We ran DFT-HSE06 on Na2TiN2 (P4/nmm) and found that its computed band gap is 2.23 eV.
Measurements on B5H9 (I4mm) find a volume of 9.85 Å³/atom (diffraction). We ran r2SCAN+D4 on B5H9 (I4mm) and found that its volume is 9.3 Å³ per atom.
When BaLa4PtSi4 (Cmcm) is calculated with DFT-r2SCAN, the net moment is 0.00 μB per atom.
When Sc2CI2 (P-3m1) is calculated with r2SCAN+rVV10, the density is 5.11 g/cm³, the energy above competing phases is 24 meV/atom and the cohesive energy is 4.91 eV/atom.
We ran DFT-r2SCAN on AgTl3 (Pm-3m) and found that its density is 11.30 g/cm³, its cohesive energy is 2.14 eV/atom and its states at Fermi level is 0.534 per eV per atom.
We ran DFT-PBE on Cs4HfTe4 (P-43m) and found that its computed band gap is 2.32 eV.
When In2AlRhS6 (R3) is calculated with r2SCANh, the computed band gap is 2.16 eV.
As measured, Li2BeF4 (R-3) has a volume of 10.82 Å³/atom (diffraction). We ran r2SCANh on Li2BeF4 (I-42m) and found that its volume is 10.0 Å³ per atom.
When Bi2GeTeO8 (P-1) is calculated with DFT-PBEsol, the volume is 12.2 Å³ per atom.
When Na2LiSb (Cmcm) is calculated with DFT-PBE, the density is 2.67 g/cm³, the energy above competing phases is 62 meV/atom and the cohesive energy is 2.07 eV/atom.
When Mn3SiO8 (Cmmm) is calculated with DFT-r2SCAN, the shear modulus is 146 GPa and the Young's modulus is 371 GPa.
When GdNiRhSi2 (I-4m2) is calculated with r2SCAN+rVV10, the largest atomic moment is 7.11 μB, the magnetisation is 1.18 T, the size of the spin polarisation at Fermi level is 15 % and the lead of parallel spins over the best other order is 8 meV per magnetic atom.
When SrSn2As2 (R-3m) is calculated with r2SCAN+rVV10, the bulk modulus is 48 GPa.
We ran DFT-HSE06 on K2LaNpO6 (I4/m) and found that its computed band gap is 3.23 eV.
When Mn2RuP2 (P42/nmc) (transition: Curie) is calculated with PBE linear response, Monte Carlo, the Curie temperature by linear response is 915 K.
When Y2Mo3Al (P63/mmc) is calculated with DFT-PBE, the net moment is 0.00 μB per atom.